First-principles data

## LiSe2Y in I4_1/amd, fixed LiYS2 cell
HSEsol+SOC results
lowest optical phonon at the zone centre (negative if imaginary): 80.43 cm⁻¹

## AlCsH6NaRb in F-43m, ε_biax = +1% in the (001) plane
PBEsol results
energy relative to the unstrained cell: 0.441 meV/atom
mean in-plane stress, positive in tension: 0.479 GPa

## Cs2GeP2 in Ibam, -3.6% biaxial strain parallel to (100), zero out-of-plane strain
r2SCAN results
lowest optical phonon at the zone centre (negative if imaginary): 46.34 cm⁻¹

## Zn3HgTe4 in R3m
PBEsol results
volume: 29.5 Å³ per atom

## AsIn5Sb4 in I-4
AM05 results
energy of formation: -0.12 eV per atom

## In2N7Sc4Y in R3m
PET-MAD-S 1.6+D3(BJ) (machine-learned potential) results
volume: 12.0 Å³ per atom

## B3Nb2 in Imm2
PET-OMat-S (machine-learned potential) results
energy of formation: -0.54 eV per atom

## GeInPt6 in P4/mmm
HISS+SOC results
density of states within about 0.2 eV of the Fermi level: 0.331 states/eV per atom

## BaCaFeO5Sr in Imm2, under 4 GPa
r2SCAN results
remark: doubtful; without LO-TO splitting
top optical phonon: 592 cm⁻¹

## HfMoS3Te in P3m1, under 4 GPa
r2SCAN+D3(BJ) results
volume: 19.7 Å³ per atom

## Pd3Ti2Zn6Zr in Imm2
N12 results
density of states within about 0.4 eV of the Fermi level: 0.496 states/eV per atom
energy of mixing from TiPdZn2 and ZrPdZn2 in the F-43m structure: 0.841 meV/atom

## AgHfMgZr in P4mm
HSE06 results
remark: doubtful: it includes the strain energy of another functional's geometry
energy of formation: -0.12 eV per atom

## Al3CaFe2 in P4/mmm
HSE06 results
density of states within about 0.2 eV of the Fermi level: 0.243 states/eV per atom
spin polarisation near the Fermi level: -0.59 %
largest spin moment on one atom: 2.771 μB

## Mg3Te4Zn in P-43m, ε_biax = +1.5% in the (111) plane
PET-OMAD-S (machine-learned potential) results
energy relative to the unstrained cell: 2.987 meV/atom
mean in-plane stress, positive in tension: 0.977 GPa

## As4In5Sb in I-4m2, +2.4% [001] uniaxial strain, lateral dimensions fixed
PBEsol results
remark: without LO-TO splitting
top optical phonon: 212 cm⁻¹

## GeHf in Cmcm
r2SCAN results
volume: 18.1 Å³ per atom

## Bi2BrO4Tm in P4/mmm, ε_biax = -1.5% in the (001) plane
PBEsol+U results
volume: 16.6 Å³ per atom
expt.: unstrained Bi2BrO4Tm (P4/mmm): volume 16.95 Å³/atom (diffraction)

## CMo2P in P6_3/mmc
LAK results
energy of formation: -0.13 eV per atom

## AgCuHgSiTe4 in I-4
HSE06 results
volume: 29.8 Å³ per atom

## AgAlMo5Ti in Pmm2
PBEsol results
lowest optical phonon at the zone centre (negative if imaginary): 114.3 cm⁻¹
electron-phonon coupling constant λ: 0.776
electrons' mean free path at 300 K: 1.703 nm

## Ni3Pd3Ti2 in C222
PBEsol results
remark: doubtful: it relaxed to a cell whose proportions differ from the given one's by over 8%
energy of formation: -0.50 eV per atom

## AgCaLaMg in F-43m
PET-OMat-S (machine-learned potential) results
volume: 28.8 Å³ per atom

## CoFe5 in Cmmm
PET-OMat-S (machine-learned potential) results
lowest optical phonon at the zone centre (negative if imaginary): 168.4 cm⁻¹

## Hf2SSe3 in P-1
r2SCAN results
remark: doubtful
mean electron mass: 0.43 electron masses